Computed values

crystal & space group & system & functional & remark & result & experiment \\
\hline
B2 ZrRu & #221 & - & LDA & - & average DOS within approximately ±0.4 eV of the Fermi level 0.380 states/eV per atom & - \\
AgIr$_3$ & #221 & - & TPSS & - & average DOS within approximately ±0.4 eV of the Fermi level 1.428 states/eV per atom; ΔE$_{mix}$ vs. Fm-3m Ir and Fm-3m Ag 462.8 meV atom⁻¹ & - \\
AlB2-type MgB$_2$ & - & - & LDA & - & average DOS within approximately ±0.4 eV of the Fermi level 0.224 states/eV per atom; isotropic shear modulus μ (Hill approximation) 131.0 GPa; Young's modulus (Voigt–Reuss–Hill average) 309.2 GPa; elastic modulus C$_{11}$ 455.7 GPa; elastic modulus C$_{12}$ 69.84 GPa; elastic modulus C$_{13}$ 38.70 GPa & shear modulus = 115.6 GPa (polycrystal, 295 K, resonant ultrasound spectroscopy), Young's modulus = 273.5 GPa (ceramic, resonant ultrasound spectroscopy) \\
TaMo & #129 & superlattice with 4/4 periodicity & r²SCAN & - & average DOS within approximately ±0.4 eV of the Fermi level 0.672 states/eV per atom & - \\
rocksalt ScAs & - & - & optB88-vdW & - & average DOS within approximately ±0.4 eV of the Fermi level 0.137 states/eV per atom & - \\
rocksalt HfC & #225 & - & PBEsol & - & average DOS within approximately ±0.4 eV of the Fermi level 0.151 states/eV per atom; orientationally averaged unscreened plasma frequency 3.549 eV; mean ρ$_0$ × λ over crystal directions 27.08 10⁻¹⁶ Ω m² & - \\
ordered Zr$_{0.5}$Ti$_{0.5}$C & #129 & superlattice with 2/2 periodicity & PBEsol & - & average DOS within approximately ±0.4 eV of the Fermi level 0.166 states/eV per atom; isotropic shear modulus μ (Hill approximation) 173.3 GPa; Young's modulus (Voigt–Reuss–Hill average) 420.1 GPa; ν$_{VRH}$ 0.212; speed of sound (longitudinal, polycrystalline) 8.943 km s⁻¹; shear sound speed (polycrystalline) 5.406 km s⁻¹ & - \\
Sc$_4$AgRh$_3$ & #229 & - & WC & - & average DOS within approximately ±0.4 eV of the Fermi level 0.607 states/eV per atom & - \\
Cu$_3$Rh & #221 & - & PBEsol & - & average DOS within approximately ±0.4 eV of the Fermi level 0.803 states/eV per atom; max. Γ phonon freq. (computed cell) 260.0 cm⁻¹; ΔE$_{mix}$ vs. Fm-3m Rh and Fm-3m Cu 61.39 meV atom⁻¹ & - \\
BaCd & #166 & - & PBEsol & - & average DOS within approximately ±0.4 eV of the Fermi level 0.814 states/eV per atom; isotropic shear modulus μ (Hill approximation) 14.68 GPa; Young's modulus (Voigt–Reuss–Hill average) 36.60 GPa; elastic modulus C$_{11}$ 46.89 GPa; elastic modulus C$_{12}$ 14.04 GPa; elastic modulus C$_{13}$ 10.84 GPa & - \\
Ta$_2$VB$_6$ & #166 & - & RPBE & - & average DOS within approximately ±0.4 eV of the Fermi level 0.391 states/eV per atom & - \\
Pb & #225 & - & PBE & doubtful & average DOS within approximately ±0.4 eV of the Fermi level 0.507 states/eV per atom & - \\
Ta$_3$TiC$_4$ & #221 & - & PBEsol & - & average DOS within approximately ±0.4 eV of the Fermi level 0.302 states/eV per atom; isotropic shear modulus μ (Hill approximation) 231.9 GPa; Young's modulus (Voigt–Reuss–Hill average) 563.3 GPa; max. Γ phonon freq. (computed cell) 640.2 cm⁻¹; formation energy referenced to the Fm-3m phases of TaC and TiC -46.75 meV atom⁻¹; ν$_{VRH}$ 0.215 & - \\
Ti2VB6 & R-3m & - & PBEsol & - & average DOS within approximately ±0.4 eV of the Fermi level 0.270 states/eV per atom; isotropic shear modulus μ (Hill approximation) 260.4 GPa; Young's modulus (Voigt–Reuss–Hill average) 594.1 GPa; max. Γ phonon freq. (computed cell) 932.5 cm⁻¹; formation energy referenced to the P6/mmm phases of TiB$_2$ and VB$_2$ 4.640 meV atom⁻¹; ν$_{VRH}$ 0.141 & - \\
TaAu & Pm-3m & - & PBEsol & - & average DOS within approximately ±0.4 eV of the Fermi level 1.168 states/eV per atom; max. Γ phonon freq. (computed cell) 112.3 cm⁻¹; ΔE$_{mix}$ vs. Im-3m Ta and Im-3m Au 156.4 meV atom⁻¹ & - \\
pyrite-type PtSb$_2$ & - & - & LDA & - & average DOS within approximately ±0.4 eV of the Fermi level 0.179 states/eV per atom & - \\